DFT-r2SCAN predicts that FeSi-type RuGe has a volume of 14 Å³ per atom. DFT-HSE06 gives the (1 0 0) facet of LuFe4Ge2 (space group P42/mnm) (3.5 Å film) a magnetic moment per atom of 1.6 μ_B/atom. DFT-r2SCAN gives a neutral N-on-C antisite in Sc4CN (space group C2/m) (36-atom cell) an electronic DOS in a window of about ±0.4 eV centered on the Fermi energy of 0.592 states/eV per atom. PET-OMat-S (machine-learned potential) predicts that La4Cu8As5P (space group C2) has a transverse wave speed c_T in a polycrystalline solid of 2.027 km s⁻¹ and a Θ_D (elastic) of 252.4 K. DFT-r2SCAN gives LaAu2ZnAl (space group F222) a volume of 21 Å³ per atom. DFT-r2SCAN predicts that a phosphorus-on-nitrogen substitution (P_N) in La6Sn2NO (space group Fm-3m) (1 in 4) has an electronic DOS in a window of about ±0.4 eV centered on the Fermi energy of 0.772 states/eV per atom. DFT-r2SCAN predicts that Ag8Ge (space group C2/m) has a volume of 17 Å³ per atom. N12-SX gives the (1 0 0) facet of Cs2MgCl4 (space group I4/mmm) (10.1 Å film) a calculated minimum direct band gap of 5.634 eV. r2SCAN+rVV10 gives a neutral selenium antisite on the tellurium site (Se_Te) (next to 1 Hf and 2 Zr) in HfZrSe3Te (space group Pm) (24-atom cell, from the pure elements) (remark: doubtful: it includes the strain energy of another functional's geometry) a formation energy E_f of -0.8 eV. DFT (LDA) gives Ni2SnSb (space group P-6m2) an electronic DOS in a window of about ±0.2 eV centered on the Fermi energy of 0.504 states/eV per atom and a Fermi-surface average of v_F of 6.452 10⁵ m/s. DFT-HSE06 gives Sn8Si7C (space group P1) an electronic DOS in a window of about ±0.4 eV centered on the Fermi energy of 0.088 states/eV per atom. DFT-PBEsol predicts that a neutral Ag interstitial in Ba3Pd2Ag7 (space group C2/m) (36-atom cell, from the pure elements) (remark: doubtful) has a formation energy E_f of 1.7 eV. DSH gives Ag2SeO3 (space group P21/c) a calculated max. energy gap near E_F of 4.138 eV and a calculated gap between the highest occupied and lowest unoccupied levels of 4.138 eV. In the lab, Ag2SeO3 (P21/c) shows a band gap of 3.72 eV (powder, diffuse reflectance). DFT-HSE06 gives a neutral tin vacancy defect (Vac_Sn) in Zn2SnSe4 (space group I-42m) (35-atom cell) a calculated max. energy gap near E_F of 2.244 eV and a calculated gap between the highest occupied and lowest unoccupied levels of 2.244 eV. DFT-PBEsol predicts that TiNbMo6 (space group Amm2) has an electronic DOS in a window of about ±0.4 eV centered on the Fermi energy of 0.619 states/eV per atom. DFT-r2SCAN gives K2MnHgCl6 (space group P-1) (remark: not the ground state) an enthalpy of formation of -1.6 eV atom⁻¹. r2SCAN0 gives γ-Ni2SiO4 a calculated VBM–CBM gap of 6.4 eV. LDA+SOC gives the (1 0 1) facet of Pt5Al (space group P4/mmm) (10.8 Å film) an E_vac − E_F of 5.6 eV. r2SCAN+D3(BJ) gives a neutral Cd interstitial in Cd4S3Se (space group Pm) (32-atom cell, from the pure elements) a formation energy E_f of 2.3 eV. DFT-HSE06 gives the (0 1 0) facet of RbLiCd3O4 (space group Cm) (3.7 Å film) a calculated VBM–CBM gap of 2.6 eV. BEEF-vdW predicts that a zirconium-on-titanium substitution (Zr_Ti) in TiTaCr4 (space group F-43m) (1 in 4) has an electronic DOS in a window of about ±0.4 eV centered on the Fermi energy of 0.826 states/eV per atom. DFT-r2SCAN gives a neutral molybdenum vacancy defect (Vac_Mo) in Mo2C (space group Pnnm) (24-atom cell) a mean radial shift ⟨Δr⟩ of the defect's first neighbours (negative if inward) of -0.015 Å and a largest displacement magnitude among host-lattice atoms of 0.147 Å. r2SCAN+D3(BJ) predicts that WTiMo2S8 (space group Pmm2) has an electronic DOS in a window of about ±0.4 eV centered on the Fermi energy of 0.273 states/eV per atom. DFT-PBEsol gives a neutral Ba-on-Au antisite (8-fold site) in BaAu3Si (space group C2/m) (30-atom cell, from the pure elements) a formation energy E_f of 1.0 eV. r2SCAN+SOC predicts that a germanium-on-arsenic substitution (Ge_As) (site 1 of 3) in ordered AlAs0.6Sb0.4 (space group R3m) (1 in 21) (remark: doubtful: it includes the strain energy of another functional's geometry) has a substitutional energy of 1.4 eV. DFT-PBEsol gives the (0 0 1) facet of TiTaB3 (space group Cmcm) (7.7 Å film) an electronic DOS in a window of about ±0.2 eV centered on the Fermi energy of 0.382 states/eV per atom. r2SCAN-L predicts that a neutral titanium vacancy defect (Vac_Ti) (13-fold site) in Ti6PdSb2 (space group P31m) (27-atom cell) has an electronic DOS in a window of about ±0.4 eV centered on the Fermi energy of 1.054 states/eV per atom. PET-OMat-S (machine-learned potential) gives a tin-on-aluminum substitution (Sn_Al) (site 2 of 2) in Ti4CuAl3 (space group P4/mmm) (1 in 12) a substitutional energy of 0.3 eV. HISS gives WMoSTe3 (space group Cm) a calculated max. energy gap near E_F of 0.562 eV and a calculated gap between the highest occupied and lowest unoccupied levels of 0.562 eV. PET-OMat-S (machine-learned potential) predicts that a neutral hafnium vacancy defect (Vac_Hf) in HfCrFeAl (space group F-43m) (32-atom cell, from the pure elements) has a formation energy E_f of 1.8 eV. MS-PBEl predicts that the (100) surface of LaIn6 (space group P4/nbm) (9.8 Å film) (remark: doubtful: it includes the strain energy of another functional's geometry) has an E_surf of 0.7 J/m^2. DFT-r2SCAN predicts that a neutral Zn vacancy in Hg3ZnSe2Te2 (space group R3m) (32-atom cell) has a mean radial shift ⟨Δr⟩ of the defect's first neighbours (negative if inward) of -0.040 Å and a largest displacement magnitude among host-lattice atoms of 0.398 Å.